Computed values

Q: What does DFT-PBE give for AgPb3 (I4/mmm) (+0.75% biaxial strain in the (100) plane)?
A: The near-Fermi-level density of states (DOS, window half-width ≈ 0.2 eV) is 0.430 states/eV per atom, the avg. Fermi velocity v_F is 9.612 10⁵ m/s, the ΔE vs. the undeformed cell is 0.333 meV/atom and the avg. in-plane stress (+ = tension) is 0.159 GPa.

Task: estimate the PW91 result for PtNi3Ge4 (P4/mmm) (at 10 GPa).
Answer: near-Fermi-level density of states (DOS, window half-width ≈ 0.2 eV) 0.475 states/eV per atom

Q: What does DFT-PBE give for VF2Cl (P4/mmm) (+1.5% biaxial strain in the (110) plane, other dimensions held)?
A: The near-Fermi-level density of states (DOS, window half-width ≈ 0.2 eV) is 0.887 states/eV per atom, the avg. Fermi velocity v_F is 1.590 10⁵ m/s, the spin polarization near E_F is 100 %, the maximum local spin moment is 1.815 Bohr magnetons and the avg. in-plane stress (+ = tension) is 2.571 GPa.

Q: What does DFT-PBEsol give for TaNbC2 (P-6m2)?
A: The near-Fermi-level density of states (DOS, window half-width ≈ 0.2 eV) is 0.449 states/eV per atom, the avg. Fermi velocity v_F is 5.902 10⁵ m/s, the Drude ħω_p (rms average over x, y and z) is 6.364 eV, the ω_p (basal plane) is 5.606 eV, the Drude plasma energy ħω_p along the c axis is 7.660 eV and the direction-averaged ρλ is 8.457 10⁻¹⁶ Ω m².

Task: estimate the DFT-r2SCAN result for BaCa2PbSe (P4/mmm).
Answer: near-Fermi-level density of states (DOS, window half-width ≈ 0.2 eV) 0.149 states/eV per atom

Q: What does DFT-PBEsol give for Ti2NiSi6 (Immm) (on the lattice of Co2NiSi6)?
A: The near-Fermi-level density of states (DOS, window half-width ≈ 0.2 eV) is 0.460 states/eV per atom.

Q: What does DFT-PBEsol give for La2Mn2O3Se2 (I4/mmm) (spins ferromagnetic)?
A: The near-Fermi-level density of states (DOS, window half-width ≈ 0.2 eV) is 0.257 states/eV per atom, the spin polarization near E_F is 35.85 % and the maximum local spin moment is 3.783 Bohr magnetons.
Measurements on La2Mn2O3Se2 (I4/mmm) find an ordered moment of 4.15 μB (for Mn, at 6 K, by neutron powder diffraction).

Q: What does DFT-PBE give for HfNbTi2Si4 (Pmmm) (+1.5% biaxial strain in the (100) plane)?
A: The near-Fermi-level density of states (DOS, window half-width ≈ 0.2 eV) is 0.562 states/eV per atom.

Task: estimate the DFT-PBE result for PbC6 (P6/mmm).
Answer: near-Fermi-level density of states (DOS, window half-width ≈ 0.2 eV) 0.234 states/eV per atom

Task: estimate the DFT-PBEsol result for In5N2As3 (R3m) (-0.8% uniaxial strain along [0001]).
Answer: near-Fermi-level density of states (DOS, window half-width ≈ 0.2 eV) 0.146 states/eV per atom, ΔE vs. the undeformed cell 0.444 meV/atom and axial stress under uniaxial loading (tensile positive) -0.887 GPa

Q: What does DFT (LDA) give for Mg2Sn (Fm-3m) (on the lattice of Mg2Ge) (remark: doubtful)?
A: The near-Fermi-level density of states (DOS, window half-width ≈ 0.2 eV) is 0.059 states/eV per atom.

Task: estimate the DFT-PBEsol result for W5Ir (Cmmm) (at 7.5 GPa).
Answer: near-Fermi-level density of states (DOS, window half-width ≈ 0.2 eV) 0.836 states/eV per atom

Q: What does DFT-r2SCAN give for LiCd7 (P-6m2)?
A: The near-Fermi-level density of states (DOS, window half-width ≈ 0.2 eV) is 0.260 states/eV per atom.

Task: estimate the DFT-PBE result for CoAl7 (P2/m).
Answer: near-Fermi-level density of states (DOS, window half-width ≈ 0.2 eV) 0.469 states/eV per atom

Task: estimate the PBE+D3(BJ) result for VSnS4 (P2/m) (-3% biaxial strain in the (100) plane).
Answer: near-Fermi-level density of states (DOS, window half-width ≈ 0.2 eV) 0.453 states/eV per atom, spin polarization near E_F 63.45 %, maximum local spin moment 0.787 Bohr magnetons, ΔE vs. the undeformed cell 17.86 meV/atom and avg. in-plane stress (+ = tension) -4.821 GPa

Q: What does DFT-r2SCAN give for WPt (Pmma)?
A: The near-Fermi-level density of states (DOS, window half-width ≈ 0.2 eV) is 0.574 states/eV per atom and the avg. Fermi velocity v_F is 4.412 10⁵ m/s.

Q: What does DFT-PBE give for Mn2SeTe (P-6m2) (remark: not the ground state; doubtful)?
A: The near-Fermi-level density of states (DOS, window half-width ≈ 0.2 eV) is 0.621 states/eV per atom.

Q: What does SCAN give for Fe2PtNi (P3m1)?
A: The near-Fermi-level density of states (DOS, window half-width ≈ 0.2 eV) is 0.904 states/eV per atom, the avg. Fermi velocity v_F is 3.277 10⁵ m/s, the spin polarization near E_F is -65.49 % and the maximum local spin moment is 3.020 Bohr magnetons.

Q: What does DFT-r2SCAN give for TaMo7 (C2/m) (at 16 GPa)?
A: The near-Fermi-level density of states (DOS, window half-width ≈ 0.2 eV) is 0.498 states/eV per atom.

Q: What does DFT-PBEsol give for Sr2ZrNbO6 (P4/mmm)?
A: The near-Fermi-level density of states (DOS, window half-width ≈ 0.2 eV) is 0.198 states/eV per atom.

Task: estimate the PW91 result for WMo3 (P2/m) (-1.5% biaxial strain in the (001) plane).
Answer: near-Fermi-level density of states (DOS, window half-width ≈ 0.2 eV) 0.587 states/eV per atom

Q: What does PBE+D3(BJ) give for TaWSSe3 (P3m1) (-3% uniaxial strain along [11-20])?
A: The near-Fermi-level density of states (DOS, window half-width ≈ 0.2 eV) is 0.447 states/eV per atom, the ΔE vs. the undeformed cell is 10.67 meV/atom and the axial stress under uniaxial loading (tensile positive) is -5.923 GPa.

Q: What does DFT-PBEsol give for ZrTi4N5 (I4/m) (+2% biaxial strain in the (001) plane)?
A: The near-Fermi-level density of states (DOS, window half-width ≈ 0.2 eV) is 0.438 states/eV per atom, the ΔE vs. the undeformed cell is 15.35 meV/atom and the avg. in-plane stress (+ = tension) is 11.84 GPa.

Task: estimate the DFT-PBEsol result for CaBSnN (P4/nmm).
Answer: near-Fermi-level density of states (DOS, window half-width ≈ 0.2 eV) 0.232 states/eV per atom

Task: estimate the rev-vdW-DF2 result for CdPbSe2 (P4mm) (at 1 GPa).
Answer: near-Fermi-level density of states (DOS, window half-width ≈ 0.2 eV) 0.193 states/eV per atom and avg. Fermi velocity v_F 4.781 10⁵ m/s

Q: What does DFT-PBEsol give for Ni3Cu3Sn2 (Pm) (-0.75% uniaxial strain along [001])?
A: The near-Fermi-level density of states (DOS, window half-width ≈ 0.2 eV) is 0.505 states/eV per atom, the ΔE vs. the undeformed cell is 0.364 meV/atom and the axial stress under uniaxial loading (tensile positive) is -1.184 GPa.

Task: estimate the DFT-PBEsol result for cubic Mn3Ga (Fm-3m).
Answer: near-Fermi-level density of states (DOS, window half-width ≈ 0.2 eV) 1.047 states/eV per atom, avg. Fermi velocity v_F 1.512 10⁵ m/s and maximum local spin moment 2.479 Bohr magnetons
Experiment gives Mn3Ga (I4/mmm) an ordered moment of 2 μB (powder, for Mn, neutron diffraction).

Q: What does DFT (LDA) give for MoSn2S6 (C2/m) (-2.4% biaxial strain in the (001) plane) (remark: doubtful: the run may have ended in a false, metastable or unconverged electronic or spin state)?
A: The near-Fermi-level density of states (DOS, window half-width ≈ 0.2 eV) is 0.488 states/eV per atom, the spin polarization near E_F is 14.76 % and the maximum local spin moment is 0.337 Bohr magnetons.

Q: What does r2SCAN+D3(BJ) give for Cu2SeI2 (Pmmm) (on the lattice of Cu2SeBr2)?
A: The near-Fermi-level density of states (DOS, window half-width ≈ 0.2 eV) is 0.829 states/eV per atom.

Q: What does DFT-PBEsol give for GdNi2Si3 (P6/mmm)?
A: The near-Fermi-level density of states (DOS, window half-width ≈ 0.2 eV) is 0.459 states/eV per atom, the spin polarization near E_F is -18.54 % and the maximum local spin moment is 6.747 Bohr magnetons.

Q: What does PBE+D3(BJ) give for WPCl (P-6m2) (at 1 GPa)?
A: The near-Fermi-level density of states (DOS, window half-width ≈ 0.2 eV) is 0.635 states/eV per atom.

Q: What does PBE+D3(BJ) give for SnHfSSe3 (Pm) (remark: doubtful)?
A: The near-Fermi-level density of states (DOS, window half-width ≈ 0.2 eV) is 0.187 states/eV per atom.